With r²SCAN, we obtain for trigonal La1 Lu1 O6 Y2 (P3m1) a mean atomic volume of 14.0 Å3/atom. Calculations on ThCr2Si2-type LaCo2P2 (under 6 GPa pressure) with r²SCAN yield a mean atomic volume of 15.2 Å3/atom. With AM05, we obtain for rhombohedral Cd1 Hg4 Mg2 S7 (R3m) (+1.5% isotropic strain within the (0001) plane) a mean atomic volume of 25.4 Å3/atom. With MS-B86bl, we obtain for trigonal Cu3 O1 (P-31m) (remark: doubtful: it includes the strain energy of another functional's geometry) a ΔHf of -0.11 eV atom⁻¹. Calculations on monoclinic C2 Mg1 N2 S2 (P21/c) with rVV10 (remark: without LO-TO splitting) yield a highest optical phonon frequency at Γ of 2101 1/cm. Calculations on tetragonal Pd1 Rh2 Zn3 (P4/mmm) (under 8 GPa pressure) with PET-OMAD-S (machine-learned potential) yield a mean atomic volume of 12.7 Å3/atom. With EAM (force field), we obtain for WPd2Ag (P4/mmm) (+1.5% biaxial strain in the (001) plane) an E_strain of 2.486 meV per atom and an average in-plane stress (σxx + σyy)/2 (tensile > 0) of 1.518 GPa. Calculations on tetragonal Ca3 Hf2 O7 (I4/mmm) with HSE06 yield a mean atomic volume of 13.9 Å3/atom. Calculations on monoclinic Ge1 Mg1 N2 (Cm) with r²SCAN yield a lattice parameter a of 10.55 angstrom, a unit-cell edge length b of 3.149 angstrom, a cell length c of 5.738 angstrom, a density of 4.404 g/cm³, a mean distance to the closest neighbouring atom of 1.887 angstrom and a cell angle beta (conventional cell) of 98.56 °. Measurements on Ge1 Mg1 N2 (Pna21) find a density of 4.41 g/cm³ (X-ray density, X-ray powder diffraction). With HSE06+BSE, we obtain for rhombohedral Lu1 O3 Y1 (R32) a refractive index at 589 nm including excitonic effects of 2.058. With PBEsol, we obtain for corundum V2O3 (-2% isotropic strain within the (11-20) plane) a calculated band gap of 0.00 eV. Experiment gives unstrained V2O3 (C2/c) a band gap of 0.6 eV (at an unstated temperature). With PBEsol, we obtain for triclinic As4 Nb1 O4 Ta3 (P1) a mean atomic volume of 15.3 Å3/atom. With PBEsol, we obtain for rhombohedral Ga1 In2 N5 Sc2 (R3m) an effective mass of electrons of 0.45 m0. Calculations on Gd2BiO2 (I4/mmm) with LDA yield a magnetic moment of 2.79 μB/atom. Calculations on rhombohedral Ag1 Br6 Li1 Te1 (R3) with rVV10 yield a VRH shear modulus G of 8.47 GPa, a VRH-averaged elastic modulus E of 22.21 GPa, an ω_max(Γ) of the simulation cell of 222.7 1/cm, an excess enthalpy over a mechanical mixture of R-3 Ag2TeBr6 and R-3 Li2TeBr6 of 4.294 meV per atom and a ν (Hill average) of 0.311. Calculations on orthorhombic Cr1 Ir1 O4 (Cmmm) with r2SCAN+rVV10 (remark: doubtful) yield a magnetic moment of 0.23 μB/atom. Calculations on Sc4GaN5 (Immm) with OFR2 yield an effective mass of electrons of 0.30 m0. Calculations on trigonal Au2 In2 Sb1 (P-3m1) (-3% [11-20] uniaxial strain) with r²SCAN (remark: without LO-TO splitting) yield a highest optical phonon frequency at Γ of 142 1/cm. With PBEsol, we obtain for BaH2CdO2Cl2 (P3m1) a lowest optical phonon frequency at Γ (imaginary shown as negative) of 38.45 1/cm, an average ε∞ of 3.458, a polarization-averaged long-wavelength refractive index of 1.860 and a birefringence n∥ − n⊥ relative to the optic axis of -0.049. Calculations on Ba2In2O5 (I-42m) with r²SCAN yield a directional harmonic mean hole mass ⟨1/mh*⟩⁻¹ of 2.031 m0. With r2SCAN+D4, we obtain for Ca3GaAsO3 (P63/mmc) a mean atomic volume of 20.0 Å3/atom. Calculations on rhombohedral Au2 In2 Sb1 Sn1 (R3m) with PBEsol (remark: without LO-TO splitting) yield a highest optical phonon frequency at Γ of 131 1/cm. Calculations on hexagonal C1 Ga2 (P63/mmc) with r2SCAN+SOC yield a mean atomic volume of 13.7 Å3/atom. Calculations on GeTiO3 (R-3) with HSE06 (remark: doubtful: it relaxed to a cell whose proportions differ from the given one's by over 8%) yield a calculated smallest direct gap of 2.789 eV.